{"compound": "MgPbZnS3", "space_group": "P3m1", "method": "PET-MAD-S 1.6 (machine-learned potential)", "C44 [GPa]": 27.41, "isotropic Poisson ratio (VRH)": 0.410, "speed of sound (longitudinal, polycrystalline) [km/s]": 4.153, "polycrystalline shear wave velocity [km/s]": 1.624, "Debye temperature from elastic constants [K]": 202.2}
{"compound": "wurtzite InN", "space_group": "P63mc", "lab value": "Knoop hardness 1140 kgf/mm² (wurtzite), Debye temperature 660 K (calorimetric, fit over narrow temperature range, heat capacity Debye fit); InN (P63mc): C44 55 GPa (film, grazing-incidence inelastic x-ray scattering)", "method": "PBEsol+D3", "remark": "doubtful", "C44 [GPa]": 45.79, "isotropic Poisson ratio (VRH)": 0.337, "empirical Vickers hardness estimate [GPa]": 7.820, "speed of sound (longitudinal, polycrystalline) [km/s]": 5.476, "polycrystalline shear wave velocity [km/s]": 2.714, "Debye temperature from elastic constants [K]": 366.0}
{"compound": "In5P3Bi2", "space_group": "I-4m2", "method": "DFT (PBEsol)", "C44 [GPa]": 23.75, "isotropic Poisson ratio (VRH)": 0.320, "speed of sound (longitudinal, polycrystalline) [km/s]": 3.613, "polycrystalline shear wave velocity [km/s]": 1.857, "Debye temperature from elastic constants [K]": 199.5}
{"compound": "hafnium niobium oxide Hf2NbO6", "space_group": "P-3m1", "method": "MACE-MPA-0 (machine-learned potential)", "C44 [GPa]": 166.7, "isotropic Poisson ratio (VRH)": 0.334, "speed of sound (longitudinal, polycrystalline) [km/s]": 6.602, "polycrystalline shear wave velocity [km/s]": 3.293, "Debye temperature from elastic constants [K]": 497.7}